DFT results

According to DFT (PBEsol), HfZrCN (R3m, #160) has an atomic volume of 12 A^3/atom. According to RPBE, HfWCN (P3m1, #156) has a DOS within ~0.4 eV of E$_{F}$ of 0.381 states/eV per atom. At the DFT-LDA level, a (010) slab of TiCoNi$_{2}$Si$_{2}$ (Pmc2$_{1}$, #26) (6.8 Å thick) shows a vacuum work function of 4.3 eV. At the DFT (PBEsol) level, neutral $\mathrm{Vac_{S}}$ (5-fold site) in covellite copper(II) sulfide (36 atoms per supercell) shows an average outward displacement of the defect's nearest neighbors of -0.447 Å and a maximum host-atom displacement Δr$_{max}$ of 0.572 Å. According to PBE+D3(BJ), HfSeTe (P3m1) has a cell length a of 3.796 Å, a cell parameter along the c axis of 19.13 Å, a density ρ of 8.036 g/cc, a mean distance to the closest neighbouring atom of 2.732 Å and an average layer-to-layer distance of 6.376 Å. According to hybrid DFT (HSE06), a (11-20) slab of B$_{2}$NP (R3m, #160) (8.7 Å thick) has an E$_{vac}$ − E$_{CBM}$ of 4.2 eV. According to DFT-LDA, a neutral B interstitial in BN (P-6m2) (36-atom cell) has a total magnetic moment per cell of 1 μB and a maximum site-projected spin moment of 0.377 μB. At the DFT-LDA level, a (001) slab of titanium disilicide (roughly 9 Å in thickness, outermost Ti sites occupied by Hf) shows a DOS within ~0.2 eV of E$_{F}$ of 0.594 states/eV per atom. As measured, the (110) surface of GaP (F-43m) has an ionisation energy of 5.98 eV (single crystal, (110) face, 1x1 surface). At the DFT (PBE) level, the (110) surface of zinc-blende GaP (F-43m) (7.8 Å film) shows an ionization energy of 5.4 eV. At the DFT (PBE) level, ZrSiN$_{2}$O (Cc, #9) shows an E$_{f}$ of -1.8 eV atom⁻¹. At the revPBE level, the (11-20) surface of MoP (P-6m2) (9.6 Å film) (remark: doubtful: it includes the strain energy of another functional's geometry) shows a surface energy γ of 2.3 J m-2. At the DFT (r2SCAN) level, $\mathrm{Mg_{In}}$ in GaInN$_{2}$ (R-3m, #166) (1-in-7 replacement) (remark: doubtful: it includes the strain energy of another functional's geometry) shows a ΔE$_{sub}$ of -1.5 eV. According to SevenNet-l3i5 (machine-learned potential), a (010) slab of gold(III) oxide (Fdd2, #43) (9.7 Å thick) has a surface energy γ of 0.9 J m-2. At the DFT (r2SCAN) level, $\mathrm{Sn_{Al}}$ in ScAl$_{2}$N$_{3}$ (Immm, #71) (1-in-10 replacement) shows a cell length a of 2.976 Å, a unit-cell edge length b of 4.330 Å, a cell parameter along the c axis of 9.002 Å, a mean distance between the dopant and its 6 nearest neighbours of 2.168 Å and a volume change per atom of 2.822 %. According to PW91, a (10-10) slab of WMoSi$_{2}$ (P-3m1, #164) (5.4 Å thick) has a vacuum work function of 4.7 eV. At the PBE+D3(BJ) level, neutral $\mathrm{H_{i}}$ in niobium disulfide (P6$_{3}$/mmc, #194) (24 atoms per supercell) shows a maximum host-atom displacement Δr$_{max}$ of 0.043 Å. At the DFT (PBE) level, a (11-20) slab of CoNiAl (P3m1, #156) (3.9 Å thick) shows a vacuum work function of 3.9 eV. Measurements on BaTiO3 (P4mm) find a band gap of 3.3 eV (n-type). According to B3LYP, neutral $\mathrm{O_{i}}$ in barium titanate (Pm, #6) (biaxial ε$_{∥}$ = -1% on (001), 30 atoms/cell) has a calculated maximum gap around the Fermi energy of 3.635 eV and a calculated energy of the lowest unoccupied state relative to the highest occupied state of 3.635 eV. Measurements on HfC (Fm-3m) find a work function of 3.47 eV (298 K). According to DFT (r2SCAN), a (001) slab of rocksalt hafnium carbide (Fm-3m, #225) (7.0 Å thick) has a vacuum work function of 3.9 eV. In experiments on Sb2Se3 (Pnma), the electron affinity is 4.15 eV. According to hybrid DFT (HSE06), a nanosheet of rhombohedral antimony selenide (1-layer) has an E$_{vac}$ − E$_{CBM}$ of 4.7 eV. At the HSE06@PBE level, a (010) slab of AgTlTe (Pnma, #62) (7.4 Å thick) (remark: doubtful: the cells may differ in a second way, such as a distortion that only some of them made, so their differences needn't come from the stated change) shows a calculated bandgap of 1.5 eV. At the DFT (PBEsol) level, zinc silicon nitride (P3m1, #156) (remark: doubtful: it includes the strain energy of another functional's geometry) shows an E$_{f}$ of -0.7 eV atom⁻¹. In experiments on FePd (P4/mmm), the ordered moment is 3.01 μB (for Fe, extrapolated from room temperature to 0 K, by neutron diffraction). According to DFT (PBE), L10 iron palladium has a DOS within ~0.2 eV of E$_{F}$ of 0.690 states/eV per atom, a mean carrier speed at the Fermi energy of 4.634 10⁵ m/s, a spin polarisation near the Fermi level of -61.87 % and a maximum site-projected spin moment of 2.963 μB. According to DFT (PBEsol), the (001) surface of Mo4GaSe8 (F-43m) (15.2 Å film) has a surface energy γ of 0.4 J m-2.